Computed values

According to rev-vdW-DF2, WMo$_3$Te$_8$ in Pmm2 (+2% uniaxial strain along [100]) has a mean atomic volume of 25.7 Å3/atom.
According to PET-OMat-S (machine-learned potential), ZrPtSi in Pnma has a mean atomic volume of 16.5 Å3/atom. When it is measured, the volume is 16.17 Å³/atom (295 K, diffraction).
At the PBE level, InGa$_4$P$_3$As$_2$ in R3m (+1% uniaxial strain along [0001]) shows a mean atomic volume of 23.2 Å3/atom.
According to PBEsol, Na$_4$In$_2$SbAs in P4/mmm has a mean atomic volume of 24.1 Å3/atom.